geikielite (MgTiO3) in R-3; optB88-vdW, under hydrostatic pressure; bulk elastic modulus: 167 GPa [measured: bulk modulus = 161 GPa (single crystal, high-pressure single-crystal X-ray diffraction)]
thenardite-type cadmium orthosilicate, r2SCAN-optimized structure; RPA (remark: Reuss's bound; only a stand-in for this quantity); bulk elastic modulus: 122 GPa [measured: bulk modulus = 119.2 GPa (single crystal, 298 K, single-crystal X-ray diffraction in a diamond-anvil cell to 9.51 GPa)]
hausmannite (trimanganese tetraoxide); SCAN; bulk elastic modulus: 147 GPa [measured: bulk modulus = 134 GPa (tetragonal spinel, powder, high-pressure XRD)]
perovskite potassium nickel trifluoride in Pm-3m; PBE0; bulk elastic modulus: 82 GPa [measured: bulk modulus = 85.1 GPa (adiabatic)]
layered LiCoO2 in R-3m; PBE, Reuss's bound, as under hydrostatic pressure; bulk elastic modulus: 142 GPa [measured: bulk modulus = 149 GPa]
CsCl-type ruthenium aluminide; SCAN; bulk elastic modulus: 235 GPa [measured: bulk modulus = 208 GPa (polycrystal, experimental column of Table 8)]
infinite-layer LaNiO2; r2SCAN0; bulk elastic modulus: 163 GPa
fluorite-type lead(II) fluoride; HSE06+D3; bulk elastic modulus: 76 GPa [measured: bulk modulus = 64 GPa (neutron diffraction under pressure)]
YAlO3 (yttrium orthoaluminate) in Pnma; revPBE; bulk elastic modulus: 181 GPa [measured: bulk modulus = 192 GPa (isothermal equation of state from diffraction to 8.8 GPa)]
Ca5(PO4)3F in P63/m; SCAN; bulk elastic modulus: 98 GPa [measured: bulk modulus = 94 GPa (fluorapatite, mineral, ultrasonic)]
rock-salt lithium chloride in Fm-3m; PBEsol; bulk elastic modulus: 35 GPa [measured: bulk modulus = 35.4 GPa (4.2 K)]
zircon-type dysprosium vanadate; r2SCAN+rVV10; bulk elastic modulus: 151 GPa [measured: bulk modulus = 118 GPa (powder, high-pressure X-ray diffraction in boron nitride)]
CaPtO3 in Cmcm; HSEsol; bulk elastic modulus: 184 GPa
LaPO4 in P21/c; optB88-vdW; bulk elastic modulus: 114 GPa [measured: bulk modulus = 99 GPa (monazite)]
cubic aluminum antimonide; AM05; bulk elastic modulus: 53 GPa [measured: bulk modulus = 59.2 GPa (298 K, adiabatic)]
Nb2AlC MAX phase; optB88-vdW; bulk elastic modulus: 175 GPa [measured: bulk modulus = 209 GPa (diamond-anvil cell X-ray diffraction)]
rock-salt rubidium chloride; PBE; bulk elastic modulus: 14 GPa [measured: bulk modulus = 15.6 GPa (NaCl structure, 298 K, adiabatic)]
Tb3Fe5O12 garnet; vdW-DF2; bulk elastic modulus: 139 GPa
hcp hafnium; r2SCAN+D4; bulk elastic modulus: 111 GPa [measured: bulk modulus = 109 GPa]
Ta4AlC3 in P63/mmc; PBEsol; bulk elastic modulus: 251 GPa [measured: bulk modulus = 261 GPa (high-pressure X-ray diffraction)]
rhombohedral Bi2Te3 in R-3m; r2SCAN+rVV10, Reuss's bound, as under hydrostatic pressure; bulk elastic modulus: 28 GPa [measured: bulk modulus = 32.5 GPa (alpha, rhombohedral tetradymite)]
ferroselite (iron diselenide); PBEsol, Reuss's bound at 300 K, on the crystal relaxed again in that; bulk elastic modulus: 133 GPa [measured: bulk modulus = 121.6 GPa (marcasite type (ferroselite), single crystal, 298 K, second-order Birch-Murnaghan fit to 46 GPa, X-ray diffraction under pressure)]
Mg7Si4O14(OH)2 in C2; r2SCANh; bulk elastic modulus: 150 GPa [measured: Mg1.75SiH0.5O4 (alloy, wadsleyite, Imma): bulk modulus = 153 GPa (single crystal, hydrous; K0' fixed at 4, single-crystal X-ray diffraction)]
α-BeH2 in Ibam; PET-OMat, Reuss's bound at 300 K, on a structure that the potential relaxed and DFT didn't; bulk elastic modulus: 20 GPa
Li2GeO3 (lithium metagermanate) in Cmc2_1; PBE+D3; bulk elastic modulus: 75 GPa
galenobismutite (PbBi2S4); optB88-vdW; bulk elastic modulus: 47 GPa [measured: bulk modulus = 43.9 GPa (galenobismutite, single crystal, single-crystal X-ray diffraction)]
ZrSiO4 (zirconium orthosilicate) in I4_1/amd; PET-MAD, Reuss's bound at 300 K, on a structure that the potential relaxed and DFT didn't; bulk elastic modulus: 207 GPa [measured: bulk modulus = 233.3 GPa (zircon, 293 K, resonant ultrasound spectroscopy)]
CaTiSiO5 (calcium titanium silicate) in C2/c; rev-vdW-DF2; bulk elastic modulus: 128 GPa [measured: bulk modulus = 131.4 GPa (titanite structure, A2/a, isothermal, high-pressure phase, fit to data above 3.6 GPa, K' fixed at 4, high-pressure X-ray diffraction)]
half-Heusler niobium iron antimonide; r²SCAN; bulk elastic modulus: 179 GPa
CsCl-type nickel titanium; r2SCANh; bulk elastic modulus: 157 GPa [measured: bulk modulus = 140 GPa (B2)]
scheelite-type BaMoO4 in I41/a; PET-OMat, Reuss's bound at 300 K, on a structure that the potential relaxed and DFT didn't; bulk elastic modulus: 50 GPa [measured: bulk modulus = 56 GPa (scheelite, high-pressure synchrotron powder X-ray diffraction)]
xenotime thulium orthophosphate; MS2; bulk elastic modulus: 160 GPa [measured: bulk modulus = 144 GPa (zircon, 300 K, high-pressure XRD)]